At the HSE level, La3Au3SbP2H3 (space group R3) shows a computed smallest valence-to-conduction band gap at the same k-point of 0.810 eV.
At the HSE level, aluminium nitride (space group Fm-3m, No. 225) (at a pressure of 5 GPa) shows a computed smallest valence-to-conduction band gap at the same k-point of 7.588 eV. In experiments on AlN (F-43m), the smallest direct gap is 5.93 eV (film, spectroscopic ellipsometry).
At the HSE level, Al<sub>2</sub>NP (space group Pmc2<sub>1</sub>, No. 26) (at a pressure of 12 GPa) shows a computed smallest valence-to-conduction band gap at the same k-point of 1.666 eV.
At the GGA-PBEsol level, Zr<sub>4</sub>Fe<sub>2</sub>Pd<sub>2</sub>Bi<sub>3</sub>Sb (space group C2, No. 5) (constrained to the Zr<sub>4</sub>Fe<sub>2</sub>Ni<sub>2</sub>Bi<sub>3</sub>Sb lattice) shows a computed smallest valence-to-conduction band gap at the same k-point of 1.077 eV.
At the r2SCAN+rVV10 level, rutile tin(IV) oxide (space group P4<sub>2</sub>/mnm, No. 136) (uniaxial [001] strain of -3%) shows a computed smallest valence-to-conduction band gap at the same k-point of 1.847 eV. Experiment gives unstrained SnO2 (rutile, P42/mnm) a band gap of 3.7 eV.
According to WC, BaSe (space group P63/mmc) has a computed smallest valence-to-conduction band gap at the same k-point of 1.906 eV. In the lab, BaSe (NaCl structure, Fm-3m) shows a smallest direct gap of 3.66 eV (2 K, at X).
At the HISS level, Cs<sub>2</sub>P<sub>2</sub>SO<sub>5</sub> (space group Imm2, No. 44) shows a computed smallest valence-to-conduction band gap at the same k-point of 6.296 eV.
At the r2SCAN+D3(BJ) level, sodium metagallate (space group I-42d, No. 122) shows a computed smallest valence-to-conduction band gap at the same k-point of 3.478 eV.
At the HSE level, Ba<sub>2</sub>HfS<sub>4</sub> (space group I4/mmm, No. 139) (-0.75% (001) biaxial strain) shows a computed smallest valence-to-conduction band gap at the same k-point of 1.517 eV.
At the LAK level, scandium sesquiselenide (space group Immm, No. 71) (+1% [010] uniaxial strain, lateral dimensions fixed) shows a computed smallest valence-to-conduction band gap at the same k-point of 1.803 eV. Experimentally, unstrained Sc2Se3 (Fddd) has a band gap of 2.13 eV.
According to GLLB-SC, Li<sub>2</sub>PbGeS<sub>4</sub> (space group I-42m, No. 121) (uniaxial [001] strain of -2.4%) has a computed smallest valence-to-conduction band gap at the same k-point of 4.064 eV.
At the HSE12 level, Sn<sub>3</sub>GeS<sub>2</sub>Se<sub>6</sub> (space group P3m1, No. 156) shows a computed smallest valence-to-conduction band gap at the same k-point of 1.272 eV.
At the HSE level, Sn4SSeTe2 (space group R3m, #160) (in the Pb4SSeTe2 lattice) shows a computed smallest valence-to-conduction band gap at the same k-point of 0.580 eV.
At the GW (G₀W₀@r2SCAN) level, CaMg<sub>2</sub>In<sub>2</sub>N<sub>4</sub> (space group Cm, No. 8) shows a computed smallest valence-to-conduction band gap at the same k-point of 1.570 eV.
According to SOGGA11-X, Mg<sub>5</sub>Se<sub>3</sub>Te<sub>2</sub> (space group Imm2, No. 44) has a computed smallest valence-to-conduction band gap at the same k-point of 4.496 eV.
At the GGA-PBEsol level, Na2Li2SrP2 (space group R-3m) shows a computed smallest valence-to-conduction band gap at the same k-point of 1.188 eV.
At the PBE0 level, CdSe (space group P42/mnm) shows a computed smallest valence-to-conduction band gap at the same k-point of 2.323 eV. In experiments on CdSe (P63mc), the band gap is 1.7 eV (bulk).
According to HSE, LaLuCu<sub>2</sub>O<sub>2</sub>Se<sub>2</sub> (space group P4mm, No. 99) (constrained to the LaLuCu<sub>2</sub>O<sub>2</sub>Te<sub>2</sub> lattice) has a computed smallest valence-to-conduction band gap at the same k-point of 1.591 eV.
At the DD-r2SCANH level, Mg3ZnO4 (space group Pmmm) (at 8 GPa) shows a computed smallest valence-to-conduction band gap at the same k-point of 7.395 eV.
According to HSE, LaNiBi (space group F-43m, No. 216) (strained +3.6% in shear between [001] and [110]) has a computed smallest valence-to-conduction band gap at the same k-point of 1.148 eV, an E(ε) − E(0) of 3.076 meV atom⁻¹ and a tangential stress of 1.094 GPa.
According to HISS, SnZn<sub>3</sub>Se<sub>2</sub>Te<sub>2</sub> (space group R3m, No. 160) has a computed smallest valence-to-conduction band gap at the same k-point of 1.384 eV.
At the HSE level, Be<sub>3</sub>ZnSe<sub>4</sub> (space group P-43m, No. 215) shows a computed smallest valence-to-conduction band gap at the same k-point of 3.590 eV.
According to r²SCAN, YScN2 (space group Pmmn) has a computed smallest valence-to-conduction band gap at the same k-point of 0.466 eV.
At the GGA-PBEsol level, Al<sub>5</sub>P<sub>3</sub>As<sub>2</sub> (space group R3m, No. 160) (ε<sub>biax</sub> = +2.4% in the (0001) plane, all other strains zero) shows a computed smallest valence-to-conduction band gap at the same k-point of 1.968 eV.